Calculated properties

- Nb<sub>2</sub>Mo<sub>3</sub> in C2/m, [100] axis strained uniaxially by -1%: r²SCAN density of states within about 0.2 eV of the Fermi level 0.521 states/eV per atom, energy relative to the unstrained cell 1.037 meV/atom, uniaxial stress, positive in tension -2.067 GPa
- MgAl<sub>2</sub>CGe in P3m1: PBEsol calculated band gap 0.0 eV
- cubic TiC, +0.75% equibiaxial strain in (001): PW91 density of states within about 0.2 eV of the Fermi level 0.148 states/eV per atom
- LiMg<sub>2</sub>O<sub>4</sub> in Imma: PBEsol volume 11 Å³ per atom
- HfZr<sub>3</sub>O<sub>8</sub> in P-4m2, +1.6% equibiaxial strain in (110): HSE06@PBE calculated band gap 6.1 eV
- CaSrSn<sub>2</sub>O<sub>6</sub> in P4/mmm, at 6 GPa: AM05 volume 13 Å³ per atom
- GaAl<sub>2</sub>N<sub>3</sub> in Pm: LDA hole mass (harmonic mean over directions) 0.598 m_e
- InAl<sub>3</sub>P<sub>4</sub> in Pm: PBEsol volume 22 Å³ per atom
- ScTa in P-3m1: r²SCAN volume 21 Å³ per atom
- LaYAl<sub>2</sub>O<sub>6</sub> in I-42m, [110] axis strained uniaxially by +1.2%: PBEsol volume 11 Å³ per atom
- NbWGeSi3 in Amm2, +3.6% biaxial strain in the (100) plane: rev-vdW-DF2 calculated band gap 0.0 eV
- L10 NiFe in P4/mmm, +2% biaxial strain in the (001) plane, other dimensions held: SevenNet-l3i5 (machine-learned potential) energy relative to the unstrained cell 12.75 meV/atom, mean in-plane stress, positive in tension 8.697 GPa
- Al<sub>4</sub>PAs<sub>3</sub> in Pmm2: LAK volume 23 Å³ per atom
- AuVTe<sub>2</sub> in P-3m1: LDA (remark: not the ground state; doubtful: it includes the strain energy of another functional's geometry) energy of formation 0.0 eV per atom
- GeSe, 2D sheet, in-plane uniaxial ε = +2%, ⊥ shortest lattice translation: r²SCAN ionization potential 4.3 eV
- Hf<sub>4</sub>InAlC<sub>2</sub> in P-6m2: PBE energy of formation -0.7 eV per atom
- PdCrO2 in C2/m, -3% uniaxial strain along [010]: MACE-MPA-0 (machine-learned potential) volume 12 Å³ per atom
- hcp Ru in P63/mmc: PBE volume 14 Å³ per atom [experiment: volume 13.55 Å³/atom (diffraction)]
- fcc Ir in Fm-3m: PBEsol elastic constant C44 280.0 GPa [experiment: C44 270 GPa (0 K)]
- HfTa<sub>2</sub>Nb<sub>2</sub>N<sub>5</sub> in I4mm, (001)-plane biaxial strain: +1.6%, cell clamped out of plane: PBEsol (remark: doubtful) density of states within about 0.2 eV of the Fermi level 0.386 states/eV per atom, energy relative to the unstrained cell 14.19 meV/atom
- NaAuC<sub>2</sub>N<sub>2</sub> in R-3, at 5 GPa: r²SCAN lattice constant a 6.024 Å, lattice constant c 25.42 Å, density 5.089 g/cm³, mean distance to the nearest neighbour 1.501 Å, shortest distance from Na to its first shell of neighbours 2.355 Å, longest distance from Na to its first shell of neighbours 2.423 Å
- NbMoCSi in Pmn2<sub>1</sub>: AM05 density of states within about 0.4 eV of the Fermi level 0.568 states/eV per atom, energy relative to the P3m1 order with 14% unlike pairs -3.036 meV/atom
- VMoI<sub>6</sub> in P-31m: vdW-DF-cx energy of formation -0.7 eV per atom
- Cu<sub>2</sub>ClI in R-3m: MACE-MPA-0 (machine-learned potential) volume 20 Å³ per atom